We ran PBEsol on D022 TaAl3 and found that its length of lattice vector a is 3.834 angstrom, its cell parameter along the c axis is 8.513 angstrom, its mass per unit volume is 6.949 g/cc and its mean nearest-neighbour (NN) spacing is 2.711 angstrom. As measured, it has a = 3.85 Å (TiAl3 type (DO22)) and a density of 7.02 g/cm³ (298 K).

When K2Te3 in Pnma is calculated with PBEsol, the length of lattice vector a is 16.08 angstrom, the lattice parameter b is 10.19 angstrom, the cell parameter along the c axis is 4.456 angstrom, the mass per unit volume is 4.194 g/cc and the mean nearest-neighbour (NN) spacing is 3.108 angstrom. Experiment gives it a = 15.952, b = 10.343, c = 4.645 Å (diffraction, on the paper's own axes).

When Cs2RbNiF6 in C2/m, no. 12 is calculated with PBE+U, the length of lattice vector a is 11.37 angstrom, the lattice parameter b is 6.564 angstrom, the cell parameter along the c axis is 6.565 angstrom and the lattice angle β of the conventional cell is 125.3 °.

We ran PBE on HfZrCN in Pmm2, no. 25 and found that its length of lattice vector a is 3.244 angstrom, its lattice parameter b is 5.447 angstrom, its cell parameter along the c axis is 5.605 angstrom, its mass per unit volume is 9.917 g/cc and its mean nearest-neighbour (NN) spacing is 2.304 angstrom.